DFT results

## Ca2Ge (Fm-3m)
PET-OMAD-S (machine-learned potential) results
polycrystalline longitudinal sound velocity: 4.485 km s⁻¹
polycrystalline transverse sound velocity: 2.538 km s⁻¹
Debye temperature from elastic constants: 270.5 K

## hexagonal hafnium diboride, at 2.5 gigapascals
DFT (r2SCAN) results
min. optical phonon freq. at Γ (imag. as negative): 452.6 cm^-1
phonon-induced electrical resistivity parallel to the basal plane at 300 K: 4.528 μΩ·cm
phonon-induced electrical resistivity in the c direction at 300 K: 5.479 μΩ·cm
λ: 0.133
mean free path of electrons at 300 K: 47.49 nm
expt.: HfB2 (P6/mmm) at ambient pressure: resistivity = 11 μΩ cm; HfB2 (hexagonal, P6/mmm) at ambient pressure: resistivity = 9 μΩ cm

## PtIn2 (Fm-3m)
DFT (PBE) results
volume: 22.5 Å³/atom
expt.: volume = 21.48 Å³/atom (diffraction)

## wurtzite AlN (P63mc), at 4 GPa
MEAM (force field) results
min. optical phonon freq. at Γ (imag. as negative): 195.7 cm^-1

## cubic YC₆ (Pm3̄m)
PET-OMat-S (machine-learned potential) results
min. optical phonon freq. at Γ (imag. as negative): -637.6 cm^-1

## Zn2SeTe (P-4m2), at 2 GPa
DFT (PBEsol) results
a: 4.104 angstrom
cell length c: 5.773 angstrom
theoretical density: 5.761 g/cm3
mean distance to the closest neighbouring atom: 2.479 angstrom
smallest first-neighbour distance of zinc: 2.448 angstrom
longest Zn–X distance (X = first-shell neighbor): 2.573 angstrom

## cubic RbAg₃Br₄ (Pm3̄m)
DFT (PBEsol) results
average electron effective mass: 0.20 m0

## w-boron nitride
HSE06@PBE results
calculated band-gap energy: 6.59 eV
expt.: BN (phase not stated): band gap = 6.4 eV (300 K, indirect)

## Pd (palladium), at 5 gigapascals
PET-MAD-S 1.6 (machine-learned potential) results
volume: 14.5 Å³/atom
expt.: Pd (Fm-3m) at ambient pressure: volume = 14.71 Å³/atom (diffraction)

## wurtzite SiGe (P63mc)
DFT (LDA) results
formation energy: 0.03 eV atom⁻¹

## tetragonal NiCu₂Zn (P4/mmm)
PET-OMAD-S (machine-learned potential) results
volume: 11.4 Å³/atom
expt.: volume = 12.01 Å³/atom (diffraction)

## rhombohedral silver antimony ditelluride
DFT (PBEsol) results
remark: without LO-TO splitting
highest-frequency Γ mode without LO–TO splitting: 145 cm^-1